Computed values

When Li4SiGeS6 (Cm) (+1.5% biaxial strain in the (001) plane) is calculated with rSCAN, the calculated direct band gap is 1.669 eV.
When MgSnH6 (No. 148) is calculated with PBEsol, the calculated direct band gap is 0.921 eV.
When YBiC3N6 (No. 8) is calculated with BLYP, the calculated direct band gap is 2.082 eV.
When C14H4S12 (No. 4) (uniaxial strain ∥ [100]: -1.6%) is calculated with DD-r²SCANH, the calculated direct band gap is 2.966 eV.
We ran DD-RSH-CAM on RbTaP2O8 (No. 12) (ε = +1.5% along [001], all other strain components zero) and found that its calculated direct band gap is 7.432 eV.
When YLuN2 (No. 164) ((0001)-plane biaxial strain: +2.4%, cell clamped out of plane) is calculated with SCAN0, the calculated direct band gap is 2.641 eV.
We ran HSE06+D3(BJ) on gamma-SeO2 (Pmc21) (+3.6% shear strain between [001] and [100]) and found that its calculated direct band gap is 5.263 eV.
When Cd3Zn4S3Te4 (R3m) is calculated with r2SCAN, the calculated direct band gap is 0.318 eV.
When KLa2NbO6 (C2/m) is calculated with r²SCAN50, the calculated direct band gap is 8.342 eV.
We ran PBEsol+D3(BJ) on CdSnO2 (No. 25) and found that its calculated direct band gap is 0.546 eV.
We ran PBEsol on IrInS4 (No. 10) (lattice fixed to that of IrAuS4) (remark: doubtful: the gap is so narrow that the bands may be crossed or inverted) and found that its calculated direct band gap is 0.321 eV.
When SiSb (No. 160) is calculated with HSE06, the calculated direct band gap is 1.544 eV.
When Ga3Al4P6As (No. 160) ((0001)-plane biaxial strain: +3.6%, cell clamped out of plane) is calculated with optB88-vdW, the calculated direct band gap is 1.157 eV.
We ran DSH on Cs3Nb2S11 (No. 15) and found that its calculated direct band gap is 3.270 eV.
We ran PBEsol on Sr4As2ClBr (No. 2) and found that its calculated direct band gap is 0.479 eV.
When α-PbO2-type GeO2 (-3% equibiaxial strain in (010)) is calculated with GLLB-SC, the calculated direct band gap is 4.510 eV. Measurements on unstrained GeO2 (rutile, P42/mnm) find a band gap of 4.68 eV (10 K, optical absorption).
When C12H14N4O6Hg (No. 2) (lattice fixed to that of C12H14N4O6Zn) is calculated with HSE06+D3(BJ), the calculated direct band gap is 3.754 eV.
We ran HSE06 on Na3ScCl6 (No. 146) (lattice fixed to that of Na3LuCl6) and found that its calculated direct band gap is 5.795 eV.
When Cu2CdSiS2Te2 (No. 5) is calculated with WC, the calculated direct band gap is 0.548 eV.
We ran MN15 on KLiNb2S6 (No. 146) and found that its calculated direct band gap is 3.645 eV.
We ran PBE0@PBE on demicheleite-(I) (BiSI) and found that its calculated direct band gap is 3.187 eV. Measurements on it find a smallest direct gap of 1.63 eV (room-temperature photoluminescence peak).
When Zn3SeTe2 (C222) (+1.5% biaxial strain in the (001) plane, other dimensions held) is calculated with r2SCAN, the calculated direct band gap is 0.702 eV.
We ran DD-r²SCANH on Zr4N2O5 (No. 108) and found that its calculated direct band gap is 4.135 eV.
We ran optB88-vdW on Pb4CdS2Se3 (R3m) and found that its calculated direct band gap is 0.488 eV.